Calculated properties

1. UCoGa5 in P4/mmm, tetragonal: DFT-PBEsol near-Fermi-level density of states (DOS, window half-width ≈ 0.2 eV) 0.633 states/eV per atom
2. SrCaNI in R3m, rhombohedral: PET-OMat-S (machine-learned potential) Debye temperature derived from elastic moduli 280.6 K
3. Ti2Mn2Ir2AlGe in P-4m2, tetragonal: DFT-HSE06 magnetization M 0.12 μB per atom
4. WNi8 in I4/mmm, tetragonal: PET-OMat-S (machine-learned potential) bulk modulus K 214 GPa
5. Ba4ZrTaRu2O12 in R-3m, rhombohedral, +1% biaxial strain in the (0001) plane: MACE-MPA-0 (machine-learned potential) cell volume per atom 15.0 Å3/atom
6. MnAgIn2Te4 in I-42m, tetragonal, -1.5% biaxial strain in the (001) plane: DFT-PBEsol cell volume per atom 32.7 Å3/atom
7. LuGaF6 in R-3, rhombohedral: DFT-r2SCAN electron effective mass m* 0.55 m0
8. BaGe2 in I4/mmm: DFT-r2SCAN bulk modulus K 50 GPa
9. TaTiMn4B2 in Amm2, orthorhombic, +1.6% uniaxial strain along [100]: SOGGA near-Fermi-level density of states (DOS, window half-width ≈ 0.2 eV) 0.869 states/eV per atom, spin polarization near the Fermi level -14.78 %, largest atomic spin magnetic moment 0.327 μ_B
10. RuO4 in C2/c, monoclinic, at 3 GPa: HSE06+D3 cell volume per atom 13.8 Å3/atom
11. ScAgNiGa in P63mc, hexagonal: DFT-HSE06 calculated bandgap 0.00 eV
12. TaMoN in P4/nmm: DFT-PBEsol cell volume per atom 12.1 Å3/atom; vs experiment: volume = 12.34 Å³/atom (diffraction)
13. OsReO6, sheet, +0.8% biaxial strain in its plane: r²SCAN+rVV10 magnetization M 0.15 μB per atom
14. CrMoO3 in R-3c: DFT-r2SCAN magnetization M 1.20 μB per atom
15. graphite (C) in P63/mmc, hexagonal, +1.5% uniaxial strain along [1-100], other dimensions held: rVV10 reflectance at 589 nm 27.73 %, real part of the complex refractive index at 589 nm 2.541, optical extinction coefficient at a wavelength of 589 nm 1.235, real part of the complex refractive index at 193 nm 0.985, optical extinction coefficient at a wavelength of 193 nm 0.355; vs experiment: unstrained C (graphite, P63/mmc): refractive index = 2.5 (at 589 nm)
16. PuS in Pm-3m: SOGGA formation energy -1.67 eV atom⁻¹; vs experiment: PuS (Fm-3m): formation enthalpy = -105 kcal/mol (298 K)
17. Zn3CrO6 in R3, rhombohedral: mBJ calculated smallest direct gap 0.654 eV
18. SmLa2O4Cl in P4/mmm: HSE12s cell volume per atom 18.7 Å3/atom
19. Nb3Se2 in I4/mmm, tetragonal, +3% biaxial strain in the (001) plane: SCAN near-Fermi-level density of states (DOS, window half-width ≈ 0.2 eV) 0.446 states/eV per atom
20. CuGe2P3 in Cc, monoclinic, at 1 GPa: TASK calculated bandgap 0.46 eV; vs experiment: CuGe2P3 (phase not stated) at ambient pressure: band gap = 0.9 eV (298 K)
21. W2Co3Al in P4/mmm, tetragonal, on the lattice of Ti2Co3Al: TM magnetization M 0.78 μB per atom
22. TiCoNiAl in P4222, tetragonal: MACE-MPA-0 (machine-learned potential) cell volume per atom 12.7 Å3/atom
23. NiAu6In2 in C2/m: DFT-r2SCAN calculated bandgap 0.00 eV
24. RbNa2Ag3P2 in R-3m, rhombohedral: PET-OMAD-S (machine-learned potential) formation energy -0.28 eV atom⁻¹
25. RbZnP in P-6m2, hexagonal: BEEF-vdW bulk modulus K 33 GPa
26. TaTi3V6W2 in R-3m, rhombohedral, R-3m order with 12% unlike pairs: SevenNet-l3i5 (machine-learned potential) E − E(R3m ordering) -4.773 meV atom⁻¹
27. YHfNO2 in I212121, orthorhombic: DFT-HSE06 electron effective mass m* 0.54 m0
28. Ag3CuF8 in R-3m: DFT-r2SCAN lattice parameter a 7.441 Å, unit cell dimension c 9.447 Å, density ρ 5.928 g/cm3, average distance from each atom to its closest neighbor 2.018 Å
29. Zr6RuSi2 in P-62m, hexagonal, on the lattice of Zr6RuGa2: WC calculated bandgap 0.00 eV
30. MgGeN2 in Cm, monoclinic: DFT-r2SCAN bulk modulus K 162 GPa
31. Fe7InN2 in Fm-3m, cubic, +1.5% biaxial strain in the (001) plane: HISS largest atomic spin magnetic moment 3.086 μ_B
32. AgInSn in F-43m: DFT (LDA) lowest zone-center optical phonon frequency (negative if imaginary) 108.5 cm^-1